ScInO3 [R3], Cd substituting for In (site 1 of 2), 1 in 8
functional: HSE06 hybrid DFT
calculated maximum gap around the Fermi energy: 3.782 eV
calculated E_LUMO − E_HOMO: 0.000 eV
net spin magnetisation per cell: 1 μB
max. atomic spin moment ms: 0.152 μB

perovskite YGaO3 [Pnma]
functional: HSE06 hybrid DFT
calculated maximum gap around the Fermi energy: 5.763 eV
calculated E_LUMO − E_HOMO: 5.763 eV

Mg3Cd2HgTe6 [P3m1], Bi substituting for Hg, 1 in 4
functional: r2SCAN meta-GGA
calculated maximum gap around the Fermi energy: 0.854 eV
calculated E_LUMO − E_HOMO: 0.000 eV

PbCl2-type SnCl₂, Au at the Sn position, 1 of 8 replaced
functional: HSE06@PBE
calculated maximum gap around the Fermi energy: 1.905 eV
calculated E_LUMO − E_HOMO: 1.500 eV
net spin magnetisation per cell: 1 μB
max. atomic spin moment ms: 0.416 μB
expt.: undoped SnCl2 (Pnma): band gap 3.9 eV (300 K, diffuse reflectance)

Hf2Ti2S5Se3 [P3m1], Lu substituting for Hf (site 1 of 2), 1 in 8
functional: HSE06+D3(BJ)
remark: doubtful: a missing or small moment may come from starting with too little spin, or none
calculated maximum gap around the Fermi energy: 0.454 eV
calculated E_LUMO − E_HOMO: 0.000 eV

Al₂Ge₂O₇ [P2₁/m], neutral missing Ge atom (site 1 of 2), 44 atoms per supercell
functional: DFT-LDA
remark: doubtful: the run may have ended in a false, metastable or unconverged electronic or spin state
calculated maximum gap around the Fermi energy: 2.559 eV
calculated E_LUMO − E_HOMO: 0.000 eV

TiO2-II [Pbcn], H substituting for O, 1 in 32
functional: HSE06 hybrid DFT
calculated maximum gap around the Fermi energy: 3.536 eV
calculated E_LUMO − E_HOMO: 0.439 eV
net spin magnetisation per cell: 1 μB
max. atomic spin moment ms: 0.606 μB
expt.: TiO2 (Pbcn): band gap 3.18 eV (powder, nanostructure, valence-loss EELS and UV-VIS diffuse reflectance)

WSTe [Cm], neutral missing S atom (site 3 of 4), 24 atoms per supercell
functional: HSE06 hybrid DFT
calculated maximum gap around the Fermi energy: 0.607 eV
calculated E_LUMO − E_HOMO: 0.607 eV

B₅P₂AsSb₂ [Imm2], Te at the Sb position (site 1 of 2), 1 of 10 replaced
functional: HSE06 hybrid DFT
calculated maximum gap around the Fermi energy: 1.114 eV
calculated E_LUMO − E_HOMO: 0.000 eV

ZrNbO₄F [P222₁], Cl at the O position (next to 1 Nb), 1 of 16 replaced
functional: HSE06 hybrid DFT
remark: doubtful: the run may have ended in a false, metastable or unconverged electronic or spin state
calculated maximum gap around the Fermi energy: 3.781 eV
calculated E_LUMO − E_HOMO: 0.000 eV
net spin magnetisation per cell: 0.000 μB
max. atomic spin moment ms: 0.000 μB

Pb₄SnSTe₄ [Cm], Sb at the Te position (site 4 of 4), 1 of 12 replaced
functional: HSE06 hybrid DFT
calculated maximum gap around the Fermi energy: 0.787 eV
calculated E_LUMO − E_HOMO: 0.000 eV

Hg₃ZnS₂Se₂ [Cmm2], neutral missing S atom, 32 atoms per supercell
functional: r2SCAN meta-GGA
calculated maximum gap around the Fermi energy: 1.024 eV
calculated E_LUMO − E_HOMO: 1.024 eV

NaPb2O6I [P21/c], N substituting for O (site 3 of 3), 1 in 24
functional: GW (G₀W₀@r²SCAN)
calculated maximum gap around the Fermi energy: 2.236 eV
calculated E_LUMO − E_HOMO: 2.236 eV

NiSeO₄ [Cmcm], Te at the Se position, 1 of 6 replaced
functional: SCAN
calculated maximum gap around the Fermi energy: 1.876 eV
calculated E_LUMO − E_HOMO: 1.876 eV

gittinsite (CaZrSi₂O₇)
functional: GW (G₀W₀@r²SCAN)
calculated maximum gap around the Fermi energy: 7.375 eV
calculated E_LUMO − E_HOMO: 7.375 eV

SrNbNO₂ [P4mm]
functional: RS-DDH
calculated maximum gap around the Fermi energy: 3.371 eV
calculated E_LUMO − E_HOMO: 3.371 eV
expt.: SrNbNO2 (alloy, I4/mcm): band gap 1.9 eV (optical absorption edge)